First-principles data

Compound & Space group & Case & Functional & Remark & Result & measured \\
\hline
CaInLiSc & F4̄3m, cubic & - & LDA (VWN) & - & DOS near EF (about ±0.2 eV) 0.753 states/eV per atom; mean Fermi speed 2.908 10⁵ m/s & - \\
Ta₂TiW₂ & C2/m, monoclinic & - & GGA-PBEsol & - & formation energy per atom 0.0 eV/atom & - \\
CuHf₄Zn & P4/mmm, tetragonal & - & vdW-DF-cx & - & formation energy per atom -0.2 eV/atom & - \\
Mo2SSe2Te & R3m & +2.4% biaxial strain in the (0001) plane, other dimensions held & rVV10 & - & wavenumber of the lowest-lying optical phonon at the Brillouin zone centre (negative if imaginary) 23.53 cm^-1 & - \\
Ag2GeS3 & Cmc21 & - & vdW-DF2 & - & formation energy per atom -0.3 eV/atom & formation enthalpy = -198 kJ/mol, or -0.342 eV/atom (298 K, EMF) \\
HfV₅ & P3̄m1, trigonal & - & r2SCAN meta-GGA & - & ρ × λ parallel to the c axis 7.529 10⁻¹⁶ Ω m² & - \\
VSi2 & Fddd & - & vdW-DF2 & - & mean atomic volume 14 Å3/atom & VSi2 (P6422): volume = 12.82 Å³/atom (diffraction) \\
Cl₂FrK & R3̄m, rhombohedral & - & PET-MAD-S 1.6+D3(BJ) (machine-learned potential) & without LO-TO splitting & highest-frequency Γ mode without LO–TO splitting 134 cm^-1 & - \\
TiPd3Zn2 & P4/mmm & - & GGA-PBEsol & - & formation energy per atom -0.6 eV/atom & - \\
Li2Ga2SeTe3 & C2 & - & r2SCAN meta-GGA & - & average distance from the Li site to its 4 nearest neighbors 2.716 angstrom & - \\
BeLiO₄V & I4̄, tetragonal & biaxial ε∥ = +2.25%, (100) plane & optB88-vdW & - & mean atomic volume 11 Å3/atom & - \\
C₂GePb₅ & P3m1, trigonal & - & MACE-MPA-0 (machine-learned potential) & - & mean atomic volume 27 Å3/atom & - \\
Br₆Cd₂Sr & P6̄2m, hexagonal & - & r2SCAN meta-GGA & - & mass density 5.219 g/cm3; mean distance to the closest neighbouring atom 2.831 angstrom; a-axis length 7.465 angstrom; c-axis lattice parameter 5.221 angstrom; average distance from the Cd site to its 9 nearest neighbors 3.209 angstrom & - \\
Be2Cd2STe3 & Pmm2 & - & PET-MAD-S 1.6 (machine-learned potential) & - & wavenumber of the lowest-lying optical phonon at the Brillouin zone centre (negative if imaginary) 29.63 cm^-1 & - \\
strontium metavanadate & C2/m, monoclinic & - & GGA-PBEsol & - & calculated bandgap energy 2.4 eV & - \\
MAX-phase GaNTi₂ & - & lattice fixed to that of Ti₂AlN & GGA-PBEsol & - & ρph(300 K) in the ab plane 20.06 uOhm cm; c-axis electron-phonon resistivity at room temperature 21.94 uOhm cm; EPC constant λ 0.239; electronic MFP λe (T = 300 K) 8.656 nm & - \\
CuIn₃Sc₃Si₂ & P6̄2m, hexagonal & - & GGA-PBEsol & - & wavenumber of the lowest-lying optical phonon at the Brillouin zone centre (negative if imaginary) 92.68 cm^-1; ρph(300 K) in the ab plane 32.31 uOhm cm; c-axis electron-phonon resistivity at room temperature 49.90 uOhm cm; EPC constant λ 0.394; electronic MFP λe (T = 300 K) 5.316 nm & - \\
NbTa₂W₅ & Pmm2, orthorhombic & - & PET-OMAD-S (machine-learned potential) & - & wavenumber of the lowest-lying optical phonon at the Brillouin zone centre (negative if imaginary) 102.7 cm^-1 & - \\
Zr2NiSb & Amm2 & - & OFR2 & - & DOS near EF (about ±0.2 eV) 0.998 states/eV per atom; mean Fermi speed 2.153 10⁵ m/s & - \\
C₃Nb₂Ti₂ & R3m, rhombohedral & - & HSE06 hybrid DFT & - & DOS near EF (about ±0.2 eV) 0.281 states/eV per atom & - \\
CoMnNiTl & F4̄3m, cubic & lattice fixed to that of MnCoNiSn & r2SCAN meta-GGA & without LO-TO splitting & highest-frequency Γ mode without LO–TO splitting 234 cm^-1 & - \\
AuC₂Li & P6̄m2, hexagonal & - & DD-RSH-CAM & - & calculated bandgap energy 2.7 eV & - \\
I₄KNaTl₂ & P2/m, monoclinic & ε_[100] = +3%, uniaxial & GW (G0W0@r2SCAN) & - & calculated bandgap energy 4.4 eV & - \\
10H-zinc monosulfide & - & biaxial ε∥ = +1.5%, (112̄0) plane & DD-r2SCANH & - & calculated bandgap energy 3.8 eV & unstrained ZnS (β, F-43m): band gap = 3.54 eV (300 K) \\